Calculations on OsO2 (space group Fm-3m) with DFT-r2SCAN yield a net magnetization of 0.00 μB/atom.
Calculations on ZrSi2S6 (space group C222) with optB86b-vdW yield a net magnetization of 0.00 μB/atom.
With DFT-r2SCAN, we obtain for CaCuO(BO3) (space group Pmma) (remark: the magnetic order is undecided) a net magnetization of 0.06 μB/atom.
With DFT-r2SCAN, we obtain for lithium barium hydride (space group Pm-3m) a net magnetization of 0.00 μB/atom.
With r²SCAN+D4, we obtain for CNBr3 (space group Pnma) a net magnetization of 0.00 μB/atom.
With r²SCAN+rVV10, we obtain for Zn2(Se2)2·11H2O (space group P21) a net magnetization of 0.00 μB/atom.
Calculations on HgAu2SeS (space group P31) with r²SCAN+rVV10 yield a net magnetization of 0.00 μB/atom.
Calculations on HgBeF4 (space group Cmcm) with DFT-HSE06 yield a net magnetization of 0.00 μB/atom.
With r²SCAN+U, we obtain for potassium tetrafluoroferrate(III) (space group Cmcm) a net magnetization of 0.00 μB/atom.
Calculations on Mn3Co11Si2 (space group Pm-3m) with DFT-r2SCAN yield a net magnetization of 1.80 μB/atom.
With DFT-PBE, we obtain for Li14Mg2Si3 (space group R3m) a net magnetization of 0.00 μB/atom.
With r²SCAN+rVV10, we obtain for Cs2La3SbTe4 (space group R-3m) a net magnetization of 0.00 μB/atom.
With DFT-r2SCAN, we obtain for LaNiHgH2 (space group P63/mmc) a net magnetization of 0.00 μB/atom.
With DFT-r2SCAN, we obtain for TiRuO4 (space group I41md) a net magnetization of 0.00 μB/atom.
Calculations on La2CdSe4 (space group I-42d) with DFT-r2SCAN yield a net magnetization of 0.00 μB/atom.
With DFT-r2SCAN, we obtain for Ca2CrOsO6 (space group R-3) a net magnetization of 0.00 μB/atom.
Calculations on HgZnS2 (space group I-42d) with r²SCAN+rVV10 yield a net magnetization of 0.00 μB/atom.
Calculations on NaFeO2 (space group Pna21) with DFT-HSE06 yield a net magnetization of 0.00 μB/atom. In the lab, NaFeO2 (R-3m) shows a saturation moment per atom of 1.25 μB (in a saturating field, pulsed-field magnetization to 25 T).
With DFT-PBE, we obtain for YbBrF (space group P4/nmm) a net magnetization of 0.00 μB/atom.
With DFT-r2SCAN, we obtain for CuMn2Cr2O8 (space group Imm2) (remark: the magnetic order is undecided) a net magnetization of 0.85 μB/atom.
Calculations on Co4Be2SiB (space group I4/mmm) with DFT-r2SCAN yield a net magnetization of 0.00 μB/atom.
Calculations on Ba2MnF6 (space group Fm-3m) with DFT-PBE yield a net magnetization of 0.00 μB/atom.
Calculations on Cs4Co3FeO8 (space group Cm) with r²SCAN+U yield a net magnetization of 0.00 μB/atom.
Calculations on Ca3Ni3Pt2O12 (space group C2/m) with DFT-r2SCAN (remark: the magnetic order is undecided) yield a net magnetization of 0.00 μB/atom.
With r²SCAN+rVV10, we obtain for copper hydroxyfluoride (space group P21/c) a net magnetization of 0.00 μB/atom.
With r²SCAN+rVV10, we obtain for B5PSe2S2 (space group P3m1) a net magnetization of 0.00 μB/atom.
Calculations on PdPt2Zn (space group Cmmm) with DFT-r2SCAN yield a net magnetization of 0.00 μB/atom.
With DFT-PBE, we obtain for SrLaCu2O4 (space group I4/mmm) a net magnetization of 0.00 μB/atom.
With DFT-r2SCAN, we obtain for SrLaRu4As4 (space group P4/mmm) a net magnetization of 0.00 μB/atom.
Calculations on manganese ditelluride (space group Pa-3) with DFT-PBE yield a net magnetization of 0.00 μB/atom.
Calculations on BeNiAlN2 (space group R3m) with DFT-PBE yield a net magnetization of 0.08 μB/atom.
Calculations on Ni3Ge2Si (space group P63/mmc) with DFT-r2SCAN yield a net magnetization of 0.00 μB/atom.